Computed values

Compound, Space group, Functional, Volume per atom [Å^3/atom], measured
Re2Zn4Te5O26, "P-3, trigonal", HSEsol, 12.4, -
HgInPSe, Pmn21, r²SCAN, 27.4, -
Sc2ZnO4 spinel, -, r²SCANh, 11.8, -
SnBa3O5, "P4/mmm, tetragonal", BEEF-vdW, 18.4, -
TlCu2Te2, I4/mmm, r²SCAN, 25.1, -
Au2Cu6Pd4Y, "Immm, orthorhombic", r²SCAN, 14.7, -
Mo3MgSe4, "P1, triclinic", r²SCAN, 20.5, -
TaHg2F6, "P-31c, trigonal", r²SCAN+rVV10, 16.1, -
Au4CsSb12, "Im-3, cubic", r²SCAN, 28.5, -
Y2Po3, "R-3m, rhombohedral", r²SCAN, 38.2, -
GaTlSe2, "P-4m2, tetragonal", r²SCAN+rVV10, 29.6, GaTlSe2 (I4/mcm): volume 26.01 Å³/atom (diffraction)
Pt5RuNi6, "Pmmm, orthorhombic", r²SCAN, 13.0, -